{"compound": "tetragonal LiAg2SbS4", "space_group": "I-4, tetragonal", "method": "DFT (PBEsol)", "elastic Debye temperature [K]": 209.2}
{"compound": "orthorhombic Ti2C", "space_group": "Cmcm, orthorhombic", "method": "hybrid DFT (HSE06)", "density of states within about 0.2 eV of the Fermi level [states/eV per atom]": 0.304}
{"compound": "InN", "space_group": "F-43m", "system": "+1% uniaxial strain along [110]", "observed": "unstrained InN (P63mc): volume 15.39 Å³/atom (diffraction)", "method": "GFN1-xTB (tight binding)", "volume [Å³/atom]": 17.5}
{"compound": "orthorhombic CaB2Se4", "space_group": "Cccm, orthorhombic", "system": "with the lattice vectors of CaB2S4", "method": "hybrid DFT (HSE06)", "calculated smallest direct gap [eV]": 2.006}
{"compound": "trigonal TiSi2C3", "space_group": "P3m1, trigonal", "system": "at p = 15 GPa", "method": "DFT (r2SCAN)", "lowest optical phonon at the zone centre (negative if imaginary) [cm⁻¹]": 129.5, "mean lattice thermal conductivity at 300 K [W/(m K)]": 146.9, "lattice thermal conductivity across the c axis at 300 K [W/(m K)]": 189.0, "lattice thermal conductivity along the c axis at 300 K [W/(m K)]": 62.69, "mean lattice thermal conductivity at 300 K with a single isotope of each element [W/(m K)]": 170.5}
{"compound": "monoclinic Si10GeC", "space_group": "Cm, monoclinic", "method": "DFT (r2SCAN)", "mean distance from C to its 4 nearest neighbours [Å]": 2.067, "mean distance from Ge to its 4 nearest neighbours [Å]": 2.400}
{"compound": "rhombohedral TiNbC2", "space_group": "R3m, rhombohedral", "system": "with the lattice vectors of TiCrC2", "method": "DFT (LDA)", "density of states within about 0.2 eV of the Fermi level [states/eV per atom]": 0.357, "mean Fermi velocity [10⁵ m/s]": 3.909}
{"compound": "cubic CrAg3Se4", "space_group": "P-43m, cubic", "method": "DFT (PBEsol)", "lowest optical phonon at the zone centre (negative if imaginary) [cm⁻¹]": 33.06}